First-principles data

Crystal	Space group	Functional	Result	measured
Zn2AlGe2As5	C2	DFT (r2SCAN)	density 4.97 g/cm³; ΔE vs. competing phases 16 meV/atom; cohesive energy per atom 3.16 eV atom⁻¹	-
tetragonal NaCuO	#139	DFT (PBE)	volume 15.6 Å³ per atom	volume = 15.27 Å³/atom (diffraction)
tetragonal MgZnS2	#122	hybrid DFT (HSE06)	calculated E_gap 3.95 eV	-
Sr2CrUO6	P21/c	DFT (r2SCAN)	density 6.91 g/cm³; cohesive energy per atom 6.18 eV atom⁻¹	-
tetragonal Ra2NiN2	#139	DFT (r2SCAN)	formation enthalpy -0.46 eV atom⁻¹	-
orthorhombic Li11Sr2N5	#65	DFT (r2SCAN)	calculated E_gap 1.34 eV	-
cubic KVCl6	#216	r2SCAN+rVV10	formation enthalpy -1.52 eV atom⁻¹	-
hexagonal Sr2InAl3	#194	DFT (PBE)	formation enthalpy -0.27 eV atom⁻¹	-
Rb4BiSbCl12	R-3m	r2SCAN+rVV10	net magnetic moment μ 0.00 μB per atom	-
LaTaO4	P2/c	DFT (PBE)	net magnetic moment μ 0.00 μB per atom	-
monoclinic BiTe2	#12	r2SCAN+rVV10	density 6.96 g/cm³; ΔE vs. competing phases 61 meV/atom; cohesive energy per atom 2.68 eV atom⁻¹	-
tetragonal LaSnI	#129	r2SCAN+rVV10	volume 32.2 Å³ per atom	-
rhombohedral Bi5Al3Br12	#155	r2SCAN+D4	formation enthalpy -0.88 eV atom⁻¹	-
CsRh3PbTe2	R-3m	DFT (r2SCAN)	density 6.78 g/cm³; cohesive energy per atom 3.76 eV atom⁻¹; DOS at EF 0.68 per eV per atom	-
monoclinic Cu(NO3)2	#15	r2SCAN+rVV10	net magnetic moment μ 0.00 μB per atom	-
hexagonal CsLuS2	#194	DFT (r2SCAN)	shear modulus 29 GPa; Young's modulus 73 GPa	-